Computed values

Within DFT-PBEsol, orthorhombic Hf3Rh6Zn2Ga intermetallic (Immm, orthorhombic) (under an applied pressure of 5 GPa) is found to have a volume of 14.6 Å³/atom. Within MS2, trigonal Ga3PAs2 (P3m1, trigonal) (uniaxial strain ε = +1.5% along [0001]) is found to have a volume of 22.4 Å³/atom. Within SevenNet-l3i5 (machine-learned potential), orthorhombic lanthanum copper oxide LaCuO3 (Ama2, orthorhombic) is found to have a lowest optical phonon at the zone centre (negative if imaginary) of 98.82 cm⁻¹. orthorhombic ordered Sn0.5Ge0.5 (Cmc2_1, orthorhombic) was studied in DFT (r2SCAN), where its energy of formation equals 0.37 eV/atom. cubic titanium aluminum boride Ti3AlB (Pm-3m, cubic) was studied in DFT (r2SCAN), where its energy of formation equals -0.45 eV/atom. Within r2SCANh, CsCl-type barium telluride is found to have a volume of 38.0 Å³/atom. When BaTe (Fm-3m) is measured, the volume is 42.62 Å³/atom (diffraction). Within DFT (r2SCAN), trigonal indium gallium arsenide In2GaAs3 (P3m1, trigonal) (remark: without LO-TO splitting) is found to have a top optical phonon of 258 cm-1. Within r2SCAN+D3(BJ)-ATM+SOC, trigonal yttrium scandium indium nitride YSc3In2N6 (P3m1, trigonal) (+4.5% (10-10) biaxial strain) is found to have a volume of 13.1 Å³/atom.